Comparing methods with experiment: band gap

ternary skutterudite Co2Ge3Te3. Calculations give 1.10 eV with HSE06 hybrid DFT, 0.71 eV with r2SCAN meta-GGA and 0.46 eV with rev-vdW-DF2. Experiment gives 0.77 eV (n-type).

LiBi4Nb3O14 (C2/c). Calculations give 3.20 eV with r2SCAN meta-GGA, 2.72 eV with DFT (PBEsol), 3.99 eV with HSE06 hybrid DFT, 2.86 eV with DFT-LDA, 2.91 eV with rev-vdW-DF2, 3.44 eV with LAK, 2.84 eV with WC and 2.92 eV with vdW-DF3-opt1. In the lab it is 3.0 eV.

zavaritskite (BiOF) (P4/nmm). Calculations give 4.54 eV with G0W0 with spin-orbit coupling, 4.51 eV with HSE06 hybrid DFT, 3.15 eV with DFT (PBEsol), 2.96 eV with DFT-LDA, 4.75 eV with mBJ, 4.98 eV with GW (G0W0@r²SCAN), 3.23 eV with optB86b-vdW and 3.16 eV with DFT (PBE). Measurements give 3.64 eV, 3.4 eV, 3.67 eV (optical gap, from a Tauc plot for an indirect gap, at an unstated temperature, by diffuse reflectance, on a powder) and 3.6 eV (approximate value).

Y3Sc2Al3O12 (Ia-3d). Calculations give 11.74 eV with LC-ωPBE, on the r²SCAN structure, 6.11 eV with HSE06 hybrid DFT, 4.96 eV with r2SCAN meta-GGA, 4.39 eV with DFT (PBEsol), 6.89 eV with PBE0, 4.42 eV with DFT-LDA, 4.34 eV with BLYP and 7.44 eV with DD-r²SCANH with spin-orbit coupling. Measurements give 6.0 eV (garnet, 298 K).

NbGe2 (P6422). Calculations give 0.00 eV with OFR2, 0.00 eV with PBEsol+DMFT, 0.00 eV with DFT (PBEsol), 0.00 eV with r2SCAN meta-GGA, 0.00 eV with HSE06 hybrid DFT, 0.00 eV with HSE12, 0.00 eV with r²SCAN+SOC and 0.00 eV with WC+SOC. Experiment gives 0 eV (CrSi2 type, metallic, no gap).

hexagonal BaTiS3 (P63cm). Calculations give 0.93 eV with r²SCANh. Measurements give 0.35 eV (quasi-1D hexagonal, polarised infrared transmission) and 0.3 eV (hexagonal, approximate value).

Ca3Rh4Sn13 (Pm-3n). Calculations give 0.00 eV with r2SCAN meta-GGA. In the lab it is 0 eV (ternary stannide, a metal, no gap).

V2GeC MAX phase. Calculations give 0.00 eV with SCAN, 0.00 eV with DFT-LDA, 0.00 eV with r2SCAN meta-GGA, 0.00 eV with MS-B86bl, 0.00 eV with vdW-DF2, 0.00 eV with MS-PBEl, 0.00 eV with DFT (PBEsol) and 0.00 eV with HSEsol. In the lab it is 0 eV (MAX phase, a metal, no gap).

Rb3Ti3O(PO4)3(P2O7) (Pca21). Calculations give 3.06 eV with r2SCAN meta-GGA, 4.39 eV with HSE06 hybrid DFT, 2.61 eV with DFT (PBE), 3.02 eV with MS2, 5.40 eV with r²SCAN0, on the r²SCAN structure, 2.74 eV with DFT (PBEsol), 3.07 eV with LAK and 5.17 eV with PBE0. In the lab it is 3.54 eV (orthorhombic, UV-Vis diffuse reflectance).

Nb3As (P42/n). Calculations give 0.00 eV with r2SCAN meta-GGA and 0.00 eV with r²SCAN+rVV10. Experiment gives 0 eV (Ti3P type, a metal, no gap).

CeNiIn4 (Cmcm). Calculations give 0.00 eV with r2SCAN meta-GGA. Experiment gives 0 eV (metallic, no gap).

Mo5Ge3 (I4/mcm). Calculations give 0.00 eV with vdW-DF3-opt2, 0.00 eV with PW91, 0.00 eV with DFT (PBEsol), 0.00 eV with HSEsol, 0.00 eV with r2SCAN meta-GGA, 0.00 eV with DFT-LDA, 0.00 eV with HSE06 hybrid DFT and 0.00 eV with r²SCAN+SOC. Experiment gives 0 eV (metallic, no gap).